DFT results

C₅H₈NO₃PS [P2₁/c, #14], at a pressure of 3 GPa
functional: r²SCAN+D3(BJ)
calculated electronic band gap: 2.79 eV

Ce₂HfO₆ [P3̄m1, #164], uniaxial [0001] strain of -2%
functional: PBEsol
hole effective mass mh* harmonically averaged over directions: 1.750 mₑ
E_strain: 2.986 meV atom⁻¹
applied uniaxial stress (σ > 0 for tension): -3.765 GPa

Ca2In [Pnma]
functional: optB88-vdW
cell volume per atom: 31.5 Å^3/atom
expt.: volume = 32.53 Å³/atom (diffraction)

GePb₄Se₂Te₃ [I4mm, #107]
functional: r²SCAN+rVV10
cell volume per atom: 31.0 Å^3/atom

F₆K₂LaNa [I4/m, #87]
functional: HSE06
cell volume per atom: 18.2 Å^3/atom

Al₃RuTi [P3m1, #156]
functional: r²SCAN+rVV10
electronic density of states near the Fermi level (within about 0.2 eV): 0.413 states/eV per atom

NbPtS₂SeTe [P1, #1], P1-type order, 60% pairs of dissimilar atoms
functional: PET-OMAD-S (machine-learned potential)
remark: doubtful: it includes the strain energy of another functional's geometry
ΔE relative to the P1 ordered structure (80% unlike pairs): 1.328 meV atom⁻¹

AsAu₂Ba₂BiPt₂Sn₂ [Pm, #6]
functional: MACE-MPA-0 (machine-learned potential)
heat of formation: -0.70 eV atom⁻¹

InNi₃ [Pm3̄m, #221], shear strain of +4.5% between the [001] and [110] directions
functional: OFR2
electronic density of states near the Fermi level (within about 0.2 eV): 0.859 states/eV per atom
mean magnitude of the group velocity on the Fermi surface: 2.589 10⁵ m/s
spin polarisation in the vicinity of the Fermi level: -57.78 %
largest on-site spin moment: 0.277 μB
E_strain: 8.482 meV atom⁻¹
shearing stress (τ): 4.847 GPa

W5Ge3 [I4/mcm], -3% biaxial strain in the (001) plane
functional: r²SCAN
electronic density of states near the Fermi level (within about 0.4 eV): 0.609 states/eV per atom
E_strain: 41.62 meV atom⁻¹
average of the two in-plane principal stresses (tension taken as positive): -14.58 GPa

BBrClI [P2₁/m, #11], (010) biaxial strain, ε = -0.5%
functional: HSE06+D3
calculated minimum direct band gap: 4.701 eV

BaCaNbO₆Ta [F4̄3m, #216], uniaxial [001] strain of +3%
functional: optB88-vdW
electronic density of states near the Fermi level (within about 0.2 eV): 0.288 states/eV per atom
E_strain: 10.48 meV atom⁻¹
applied uniaxial stress (σ > 0 for tension): 8.103 GPa